HgCd2S3 (No. 186) | PBE0@PBE | theoretical minimum direct band gap 1.935 eV
ordered LiGaSe1.5S0.5 (No. 8), biaxial ε∥ = -1%, (001) plane | GGA-PBEsol | length of lattice vector a 13.25 Å | cell length b 3.889 Å | unit-cell edge length c 6.841 Å | calculated density 4.031 g/cm^3 | nearest-neighbor distance averaged over all atoms 2.347 Å | distance from gallium to the closest atom in its first coordination shell 2.272 Å
TiAlC2 (No. 123) | PET-OMat-S (machine-learned potential) (remark: without LO-TO splitting) | top zone-centre optical mode 626 cm-1
HfGeSi (No. 22) | MS2 | average DOS within approximately ±0.2 eV of the Fermi level 0.307 states/eV per atom
Ba3TaTi2O9 (No. 123) | r²SCAN (remark: doubtful) | spin polarisation of the electronic states near the Fermi level 43.06 %
Al2MnCo (P4/mmm) | GGA-PBEsol | average DOS within approximately ±0.2 eV of the Fermi level 0.442 states/eV per atom | mean magnitude of the group velocity on the Fermi surface 3.937 10⁵ m/s | spin polarisation of the electronic states near the Fermi level -7.13 % | maximum atom-resolved spin moment 2.245 μB
TiSiC2 (No. 186), in the HfSiC2 lattice | GGA-PBE | directionally averaged hole effective mass (harmonic mean) 1.070 m₀
ordered MgSn0.75Si0.25As2 (No. 156) | PET-OMat-S (machine-learned potential) | lowest optical-branch frequency at the BZ center (negative for an imaginary mode) 17.27 cm-1
R8 silicon (No. 148) | GFN1-xTB (tight binding) | second-order elastic constant C44 45.84 GPa
VNBr (No. 65), pressurized to 6 GPa | r²SCAN | average DOS within approximately ±0.2 eV of the Fermi level 0.226 states/eV per atom | spin polarisation of the electronic states near the Fermi level 45.86 % | maximum atom-resolved spin moment 1.014 μB
tantalum hemicarbide (No. 227) | r²SCAN | E_form -0.54 eV/atom [experiment: Ta2C (P-3m1): formation enthalpy -210 kJ/mol, or -0.72 eV/atom (298.15 K)]
ordered Sn0.5Si0.5O2 (No. 4) | GGA-PBE | calculated density 3.114 g/cm^3 | nearest-neighbor distance averaged over all atoms 1.683 Å | length of lattice vector a 5.324 Å | cell length b 8.984 Å | unit-cell edge length c 5.400 Å | conventional unit cell angle β 119.5 degrees
hcp Hf (P63/mmc) | optB88-vdW | average DOS within approximately ±0.2 eV of the Fermi level 0.793 states/eV per atom | mean magnitude of the group velocity on the Fermi surface 4.004 10⁵ m/s
ScPb2NbO6 (No. 25), uniaxially strained by +1.6% along [010] | r²SCAN | V/N 14.0 Å³ per atom
ordered Ge0.125Si0.875C (No. 160), biaxial ε∥ = +1.6%, (0001) plane | r²SCAN | directionally averaged hole effective mass (harmonic mean) 0.628 m₀ | energy relative to the unstrained structure 9.841 meV atom⁻¹ | mean biaxial stress (tension positive) 9.060 GPa
BiSbS3, 2D form, isotropic in-plane strain of +0.8% | LDA (remark: doubtful) | E_vac − E_VBM 6.27 eV
ordered Ge0.5Si0.5ZrO4 (No. 44) | MACE-MPA-0 (machine-learned potential) | relative energy vs. the Cmm2 ordering with 60% heteroatomic pairs -7.104 meV atom⁻¹
TaWC2 (No. 156), uniaxially strained by -1.2% along [1-100] | r²SCAN (remark: doubtful) | energy relative to the unstrained structure 0.865 meV atom⁻¹
face-centered cubic platinum | r²SCAN | V/N 15.3 Å³ per atom [experiment: volume 15.09 Å³/atom (diffraction)]
GaInSe3, sheet | r²SCAN | E_vac − E_VBM 6.26 eV
TaSi4C5 (R3m) | PET-OMAD-S (machine-learned potential) | Hill shear modulus 106.9 GPa | VRH Young's modulus 274.0 GPa | second-order elastic constant C11 413.9 GPa | second-order elastic constant C12 101.3 GPa | second-order elastic constant C13 97.08 GPa | second-order elastic constant C33 460.7 GPa
perovskite lanthanum lutetium oxide, uniaxially strained by +3% along [010] | SevenNet-l3i5 (machine-learned potential) | V/N 14.9 Å³ per atom
K3S2O (No. 143), biaxial ε∥ = -0.8%, (0001) plane | SevenNet-l3i5 (machine-learned potential) | V/N 26.8 Å³ per atom
TaCrCo (No. 38) | GGA-PBE | maximum atom-resolved spin moment 0.000 μB